We ran DFT-LDA on cubic BaF2 [Fm-3m] and found that its mean atomic volume is 18.4 Å³ per atom. When BaF2 (Fm-3m) is measured, the volume is 19.86 Å³/atom (diffraction).
We ran PET-OMat-S (machine-learned potential) on wurtzite zinc sulfide [#186] and found that its mean atomic volume is 20.2 Å³ per atom. Experimentally, ZnS (P63mc) has a volume of 19.81 Å³/atom (diffraction).